Computed values

Within rev-vdW-DF2, Hf4SnSe5Te5 (P3m1) is found to have an atomic volume of 27.8 Å³/atom. AgBi4Pd3Sr2 (P-4m2) was studied in r²SCAN+rVV10, where its density of states within about 0.2 eV of the Fermi energy equals 0.400 states/eV per atom. Within SCAN, L12 Co3Nb is found to have a density of states within about 0.2 eV of the Fermi energy of 0.696 states/eV per atom and a ⟨v_F⟩ of 3.047 10⁵ m/s. HgMnZn3Zr (R3m) (+1.6% uniaxial strain parallel to [0001]) was studied in HSE06, where its density of states within about 0.2 eV of the Fermi energy equals 0.494 states/eV per atom, its spin polarization near E_F equals -25.70 % and its maximum local spin moment equals 4.058 Bohr magnetons. GeS2 (I-42d) (+3% uniaxial strain along [001]) was studied in HSE06, where its atomic volume equals 24.6 Å³/atom. Measurements on unstrained GeS2 (I-42d) find a volume of 22.88 Å³/atom (diffraction). Sc2LiAgS4 (Ima2) (on the lattice of Sc2LiAgSe4) was studied in HSE06, where its calculated minimum vertical band gap equals 2.087 eV and its hole eff. mass (directional harmonic avg.) equals 0.797 mₑ. Within PET-OMat-S (machine-learned potential), FePd3Ni4 (I4/mmm) (remark: without LO-TO splitting) is found to have a maximum zone-center phonon frequency (no LO-TO splitting) of 252 1/cm. Co7Cu (Fm-3m) (in the Pd7Cu lattice) was studied in BEEF-vdW, where its total magnetic moment per atom equals 1.63 μB per atom. Within PBEsol, CoNi9Pt2 (P-3m1) ((0001) in-plane biaxial strain of -0.5%) is found to have an a of 5.013 Å, a c lattice constant of 6.179 Å, a mass density of 12.07 g/cm³, an average distance from each atom to its closest neighbor of 2.478 Å, a distance from cobalt to the closest atom in its first coordination shell of 2.467 Å and a largest Co–ligand distance in the first coordination shell of 2.506 Å. CuNiPtTi (Pmmm) (6 GPa) was studied in HSE06, where its calculated VBM–CBM gap equals 0.00 eV. trisilver phosphate (Ag3PO4) (I-42m) was studied in SevenNet-0 (machine-learned potential), where its formation energy per atom equals -1.10 eV atom⁻¹. When Ag3PO4 (cubic, P-43n) is measured, the formation enthalpy is -990 kJ/mol (298 K). Ca2Ga2O5 (Ima2) (-2.4% uniaxial strain along [010]) was studied in r2SCAN, where its largest Ga–ligand distance in the first coordination shell equals 2.124 Å and its average lateral strain equals 0.798 %. Within LDA, Ga3Mn2 (P-3m1) (FM ordering) is found to have a density of states within about 0.4 eV of the Fermi energy of 0.763 states/eV per atom, a spin polarization near E_F of 21.39 % and a maximum local spin moment of 1.483 Bohr magnetons. Within MACE-MPA-0 (machine-learned potential), BaO6Sn2Ti (P4mm) (remark: doubtful: it relaxed to a cell whose proportions differ from the given one's by over 8%) is found to have a lowest Γ-point phonon frequency excluding acoustic modes (imaginary reported as negative) of -100.5 1/cm. AlCuZr4 (P4/mmm) was studied in PET-OMat-S (machine-learned potential), where its lowest Γ-point phonon frequency excluding acoustic modes (imaginary reported as negative) equals 84.31 1/cm. Within HSE06, AlRuNi2C (P4/mmm) is found to have a calculated VBM–CBM gap of 0.00 eV. CCuNO (Cm) (+2.4% uniaxial strain parallel to [010]) was studied in LDA (remark: doubtful), where its hole eff. mass (directional harmonic avg.) equals 3.912 mₑ. Au2BiSn (P-6m2) (P-6m2 ordered phase, 50% dissimilar pairs) was studied in PET-OMat-S (machine-learned potential), where its atomic volume equals 25.2 Å³/atom. Within PBEsol, BaF6InV (P3m1) (two-up, one-down spin sequence) is found to have an average distance from each atom to its closest neighbor of 2.119 Å. Within r2SCAN, FeHf5Mn4 (P4/mmm) (remark: doubtful; without LO-TO splitting) is found to have a maximum zone-center phonon frequency (no LO-TO splitting) of 177 1/cm. Within HLE16, C9H5N (P-1) ((001) in-plane biaxial strain of +0.75%) (remark: doubtful) is found to have an electron band mass of 3.60 mₑ. CoGeLa2Si (Cm) was studied in vdW-DF-C09, where its density of states within about 0.2 eV of the Fermi energy equals 0.834 states/eV per atom. Within BLYP, AsMnNa (P4/nmm) (4.5 GPa) is found to have a total magnetic moment per atom of 0.67 μB per atom. Within PBEsol+DMFT, C3Si2V (Cmc21) (in the MoSi2C3 lattice) is found to have a maximum long-time d-shell magnetic moment in the paramagnetic phase of 0.566 Bohr magnetons, a largest instantaneous d-electron local moment of 1.794 Bohr magnetons and a quasiparticle mass enhancement of 1.475.